1. tetragonal ZrMn2Zn3 (No. 123), -3% (001) biaxial strain, out-of-plane dimension fixed: N12 magnetic moment 0.00 μB/atom
2. hexagonal YFe3Ni2 (No. 191): vdW-DF-cx magnetic moment 1.20 μB/atom
3. monoclinic Cs2UO2Cl4 (No. 12), under biaxial strain of +2.25% in the (001) plane: DFT (r2SCAN) low-frequency dielectric constant 6.4
4. tetragonal ordered Hf0.5Ti0.5Pd2 (No. 123): DFT (PBEsol) volumetric mass density 11.50 g/cc, average nearest-neighbour interatomic distance 2.710 angstrom
5. Cu2Se3 (Cmcm): rev-vdW-DF2 heat of formation 0.01 eV per atom
6. trigonal CsKTeF6 (No. 149), shear strain of +3.6% between the [0001] and [11-20] directions: DFT (r2SCAN) strong optical absorption onset E_onset at 10 μm⁻¹ 4.652 eV, reflectance at 589 nm 4.675 %, 589 nm refractive index 1.552, 589 nm extinction coefficient 0.000, 193 nm refractive index 1.346, 193 nm extinction coefficient 0.001
7. rhombohedral Ti3S2SeTe3 (No. 146), at the lattice parameters of Hf3S2SeTe3: rev-vdW-DF2 reflectance at 589 nm 42.15 %, 589 nm refractive index 2.538, 589 nm extinction coefficient 2.243, 193 nm refractive index 1.708, 193 nm extinction coefficient 1.300
8. cubic NbPt3 (No. 221), uniaxial strain ε = +0.75% along [001]: hybrid DFT (HSE06) calculated energy band gap 0.00 eV
9. tetragonal Mg4Pd3In (No. 123), uniaxial strain ε = +2.4% along [001]: DFT (r2SCAN) V/N 17.1 Å³ per atom
10. InGaSb2 (P4/mmm), +3% uniaxial strain along [110], other dimensions held: SCAN calculated energy band gap 0.00 eV [observed: unstrained Ga0.5In0.5Sb (alloy, F-43m): band gap 0.43 eV]
11. Ag5PdAl9 (R3), +3.6% biaxial strain in the (10-10) plane, other dimensions held: DFT (r2SCAN) calculated energy band gap 0.00 eV
12. orthorhombic Tl2BiSbO8 (No. 71): MS1 heat of formation -0.91 eV per atom
13. Ba2AuO2F (R-3m): SevenNet-0 (machine-learned potential) bulk modulus B0 47 GPa
14. orthorhombic CrNi2 (No. 62): MACE-MPA-0 (machine-learned potential) bulk modulus B0 177 GPa
15. cubic Ba2MgUO6 (No. 225), +3% (111) biaxial strain, out-of-plane dimension fixed: HSE06+BSE (remark: doubtful) ground-state direct-exciton binding energy 1.633 eV
16. trigonal HfW3Se5Te3 (No. 156): TM (remark: doubtful: it includes the strain energy of another functional's geometry) heat of formation -0.34 eV per atom
17. tetragonal AgAlGeO4 (No. 82), under biaxial strain of -1.2% in the (001) plane: SCAN electron band mass 0.56 m0
18. phenanthrene (C14H10), at 3 gigapascals: HSE06+D3(BJ) V/N 8.1 Å³ per atom [observed: C14H10 (P21) at ambient pressure: volume 10.09 Å³/atom (diffraction)]
19. orthorhombic Re3Ru (No. 44), uniaxial strain ε = -2.4% along [001]: DFT (r2SCAN) V/N 14.2 Å³ per atom
20. tetragonal BiOBr: rev-vdW-DF2 strong optical absorption onset E_onset at 10 μm⁻¹ 3.171 eV, reflectance at 589 nm 24.50 %, 589 nm refractive index 2.960, 589 nm extinction coefficient 0.000, 193 nm refractive index 1.286, 193 nm extinction coefficient 2.099 [observed: BiOBr (layered BiOBr, P4/nmm): refractive index 2.2 (nanostructure, at 1550 nm, in the basal plane, spectral ellipsometry)]
21. MgAu5Sn (P4/mmm): DFT (r2SCAN) volumetric mass density 13.81 g/cc, average nearest-neighbour interatomic distance 2.869 angstrom, length of lattice vector a 4.063 angstrom, c-axis lattice parameter 8.218 angstrom, Au-site bond distance averaged over the first neighbor shell 2.890 angstrom
22. tetragonal TaW6Co (No. 123): hybrid DFT (HSE06) density of states within about 0.2 eV of the Fermi energy 0.341 states/eV per atom, spin polarisation of the electronic states near the Fermi level 13.81 %, largest local magnetic moment (spin contribution) 2.046 μB
23. hexagonal AuBiO2 (No. 194): LDA+U calculated energy band gap 0.34 eV
24. CrO2Cl2 (P21), at 1.5 GPa: HSE06+D3 d_max from O to its first coordination shell 1.551 angstrom, volumetric strain -13.78 %